compound & symmetry & functional & remark & static relative permittivity & experiment \\
\hline
Cu1 Ho3 S7 Si1 & No. 173 & r2SCAN & - & 15 & - \\
LiCl & P63mc & r2SCAN & - & 4 & LiCl (Fm-3m): static permittivity = 11.8 (single crystal, 293 K, at 1 kHz) \\
GeO$_{8}$Y$_{4}$ & Pnma & r2SCAN & - & 13 & - \\
perovskite samarium chromite & - & r2SCAN+U and HSE06 & - & 16 & static permittivity = 23.7 (polycrystal, impedance spectroscopy) \\
mawbyite (As$_{2}$Fe$_{2}$H$_{2}$O$_{10}$Pb) & - & r2SCAN+U and HSE06 & - & 18 & - \\
B$_{6}$O$_{18}$Sr$_{7}$Zr & R-3 & r2SCAN & - & 11 & - \\
Li$_{6}$O$_{11}$Sr$_{3}$Ta$_{2}$ & Pmma & r2SCAN & - & 14 & - \\
AgO$_{8}$P$_{3}$ & C2/m & r2SCAN & has imaginary modes & 9 & - \\
AlMoO$_{9}$P$_{2}$ & P4/ncc & r2SCAN+U and HSE06 & - & 6 & - \\
PbNiF6 & R-3 & r2SCAN+U and HSE06 & - & 6 & - \\
FeH$_{4}$KO$_{14}$P$_{4}$ & P-1 & r2SCAN+U+rVV10 and HSE06 & - & 6 & - \\
InLa$_{3}$Se$_{6}$ & Cmc2$_{1}$ & r2SCAN and r2SCAN+rVV10 & - & 14 & - \\
O$_{6}$PSrV & P2$_{1}$/c & r2SCAN & - & 12 & - \\
LaCrSbO6 & Cc & r2SCAN+U and HSE06 & - & 18 & - \\
CuAuSeS3 & P21/m & r2SCAN & - & 13 & - \\
BaCl$_{2}$Hg$_{2}$O$_{2}$ & P4/mbm & r2SCAN & - & 12 & - \\